Benchmark for alpha-CuAlBr4

Lattice constant c
- measured: 10.605 Å (single crystal, single-crystal X-ray diffraction)
- calculated, hybrid DFT (HSE06): 10.51 Å

Band gap
- measured: 4.39 eV (optical gap, powder, diffuse reflectance onset)
- calculated, GAM: 2.36 eV
- calculated, DFT (PBEsol): 2.15 eV
- calculated, hybrid DFT (HSE06): 3.91 eV
- calculated, DFT (r2SCAN): 2.70 eV
- calculated, DFT (PBE): 2.10 eV
- calculated, PBEsol+D3(BJ): 2.57 eV
- calculated, HSE12: 4.42 eV

Lattice constant a
- measured: 5.732 Å (293 K, diffraction)
- calculated, hybrid DFT (HSE06): 5.975 Å